With DFT (PBEsol), we obtain for intermetallic Sc2Nb2VIn in P4/mmm a volume per atom of 18.9 Å^3/atom. Calculations on the yttrium tantalum rhenium boride Y2TaReB8 in Pmc21 with r2SCAN meta-GGA yield a volume per atom of 10.6 Å^3/atom. Calculations on PO2 in R3m with r2SCAN meta-GGA yield a volume per atom of 15.0 Å^3/atom. With r²SCAN+rVV10, we obtain for the calcium lanthanum arsenide CaLaAs2 in P4/mmm a volume per atom of 28.1 Å^3/atom. With PBE0, we obtain for the rubidium lutetium zinc fluoride RbLuZnF6 in Pnma a volume per atom of 16.1 Å^3/atom. With r²SCAN+rVV10, we obtain for CaCuOI2 in C2/m (no spin) a volume per atom of 26.0 Å^3/atom. Calculations on the magnesium cobalt aluminum oxide MgCoAlO4 in P4122 with r²SCAN+U yield a volume per atom of 9.4 Å^3/atom. Calculations on BaTlBi in F-43m with r²SCAN+rVV10 yield a volume per atom of 41.9 Å^3/atom. Calculations on LiSbO3 (lithium antimonate) in Pnna with r2SCAN meta-GGA yield a volume per atom of 10.8 Å^3/atom. Experimentally, it has a volume of 10.78 Å³/atom (diffraction). Calculations on the strontium zinc germanide SrZn4Ge in P-6m2 with r2SCAN meta-GGA yield a volume per atom of 19.0 Å^3/atom. With HSE06+D3, we obtain for chalcopyrite copper aluminum ditelluride a volume per atom of 26.3 Å^3/atom. With r²SCANh, we obtain for the strontium bismuth oxide SrBi2O6 in P-31m a volume per atom of 15.8 Å^3/atom. Experimentally, it has a volume of 15.77 Å³/atom (diffraction).